[r2SCAN meta-GGA] Ga3AuO6 [#10]: calculated smallest direct band-gap energy E_g,dir = 1.27 eV
[r²SCAN+rVV10] IrCa3O5 [#51]: calculated smallest direct band-gap energy E_g,dir = 0.32 eV
[HSE06 hybrid DFT] VTiF6 [#225]: calculated smallest direct band-gap energy E_g,dir = 1.31 eV
[r2SCAN meta-GGA] InTbSiO5 [#15] (remark: 4f levels left out): calculated smallest direct band-gap energy E_g,dir = 3.40 eV
[r²SCANh] HfBaSe3 [#62]: calculated smallest direct band-gap energy E_g,dir = 1.73 eV, calculated E_g (with SOC) = 1.52 eV, density ρ = 6.57 g cm⁻³, E_compound − E_competing phases = 30 meV/atom
[r2SCAN meta-GGA] Al2ZnNaN3 [#12]: calculated smallest direct band-gap energy E_g,dir = 2.72 eV
[HSE06 hybrid DFT] spinel MnCr2S4 [Fd-3m]: calculated smallest direct band-gap energy E_g,dir = 2.58 eV
[r2SCAN meta-GGA] Al2MgSiN4 [#7]: calculated smallest direct band-gap energy E_g,dir = 4.70 eV
[HSEsol] BaLiP [#194]: calculated smallest direct band-gap energy E_g,dir = 1.58 eV, calculated E_g (with SOC) = 1.53 eV, density ρ = 3.91 g cm⁻³, E_compound − E_competing phases = -41 meV/atom
[r2SCAN meta-GGA] Sr2RbAsI2 [#143]: calculated smallest direct band-gap energy E_g,dir = 0.48 eV
[HSE06 hybrid DFT] KMn2AsTe [I4mm]: calculated smallest direct band-gap energy E_g,dir = 1.87 eV
[HSE06 hybrid DFT] K2SiO3 [#63]: calculated smallest direct band-gap energy E_g,dir = 5.68 eV
[HSE06 hybrid DFT] NbNa4O5 [#15]: calculated smallest direct band-gap energy E_g,dir = 1.95 eV
[HSE06 hybrid DFT] SiF4 [#217]: calculated smallest direct band-gap energy E_g,dir = 11.13 eV
[r²SCAN+U] W2Nb2Cr5O18 [#102]: calculated smallest direct band-gap energy E_g,dir = 1.22 eV
[r²SCAN+U] CrMoO3 [P-3]: calculated smallest direct band-gap energy E_g,dir = 2.33 eV
[HSE06 hybrid DFT] FeYO3 [#161]: calculated smallest direct band-gap energy E_g,dir = 4.05 eV; vs measured: FeYO3 (Pnma): band gap 2.6 eV (n-type)
[r²SCAN+U] Mo3Fe4O14 [#136]: calculated smallest direct band-gap energy E_g,dir = 0.21 eV
[HSE06 hybrid DFT] AgMn4AsTe3 [Pmm2]: calculated smallest direct band-gap energy E_g,dir = 1.19 eV, calculated E_g (with SOC) = 0.75 eV
[HSE06 hybrid DFT] Be23Si5N22 [Pm]: calculated smallest direct band-gap energy E_g,dir = 4.88 eV
[r2SCAN meta-GGA] VTiAgO5 [#12]: calculated smallest direct band-gap energy E_g,dir = 1.33 eV
[r2SCAN meta-GGA] MgO [#205]: calculated smallest direct band-gap energy E_g,dir = 3.67 eV; vs measured: MgO (magnesia, Fm-3m): band gap 7.8 eV
[HSE06 hybrid DFT] Fe2BiLaO6 [#146]: calculated smallest direct band-gap energy E_g,dir = 3.44 eV, density ρ = 7.53 g cm⁻³, E_compound − E_competing phases = 27 meV/atom; vs measured: Fe2BiLaO6 (orthorhombic perovskite, Pnma): band gap 2.17 eV (ceramic, UV-Vis-NIR diffuse reflectance)
[HSE06 hybrid DFT] BiYOS2 [#129]: calculated smallest direct band-gap energy E_g,dir = 1.14 eV
[HSE06 hybrid DFT] SiOI2 [#33]: calculated smallest direct band-gap energy E_g,dir = 4.65 eV
[HSE06 hybrid DFT] MgBO2F [Pca21]: calculated smallest direct band-gap energy E_g,dir = 7.87 eV
[HSE06 hybrid DFT] AlAsO4 [#65]: calculated smallest direct band-gap energy E_g,dir = 3.62 eV
[HSE06+D3] AgRuO(PO4) [P212121]: calculated smallest direct band-gap energy E_g,dir = 2.37 eV, density ρ = 5.75 g cm⁻³
[r²SCAN+U] InFeMgO4 [#160]: calculated smallest direct band-gap energy E_g,dir = 1.90 eV
[HSE06 hybrid DFT] Al2CaSiC3 [#62]: calculated smallest direct band-gap energy E_g,dir = 2.11 eV
[HSE06 hybrid DFT] AgCrS2 [P63mc]: calculated smallest direct band-gap energy E_g,dir = 2.50 eV
[r²SCAN+rVV10] SiS3 [#14]: calculated smallest direct band-gap energy E_g,dir = 2.58 eV